First-principles data

CoGa₂ in Fddd; r2SCAN; V/N: 14.0 Å^3/atom
Y₂Ru₂Si in Immm; r2SCAN; V/N: 19.6 Å^3/atom
Nb4CoSi in P4/mcc; PBEsol; V/N: 15.6 Å^3/atom
CsSmZnTe₃ in Cmcm; HSE06; V/N: 38.2 Å^3/atom; vs measured: volume = 36.31 Å³/atom (153 K, diffraction)
Hf4O in P2/m; r²SCAN+rVV10; V/N: 18.1 Å^3/atom
NaMnAsO₄ in Pnma; r²SCAN+rVV10; V/N: 12.5 Å^3/atom; vs measured: volume = 12.76 Å³/atom (diffraction)
In₃₂O₄₇Se in C2; r²SCANh; V/N: 12.8 Å^3/atom
La4GeAsTe2 in P2/m; r²SCAN+rVV10; V/N: 32.0 Å^3/atom
CdIn₄Sb₄Se in Cm; r2SCAN; V/N: 34.0 Å^3/atom
LiZrCu₄ in F4̄3m; r2SCAN; V/N: 13.8 Å^3/atom
Ir₄Zn₃Si in Im3̄m; r2SCAN; V/N: 13.3 Å^3/atom
La₃₆TaW₅O₇₂ in P1̄; r2SCAN; V/N: 16.0 Å^3/atom
Ac₂Ge₂Te in R3̄m; r²SCAN+rVV10; V/N: 30.6 Å^3/atom
V₆FeAl in Pm3̄; r2SCAN; V/N: 13.0 Å^3/atom
La₇LuAg₈O₁₆ in R3̄m; B3LYP; V/N: 19.6 Å^3/atom
Sr₁₆Nb₇AsO₂₄N₈ in Amm2; r2SCAN; V/N: 14.6 Å^3/atom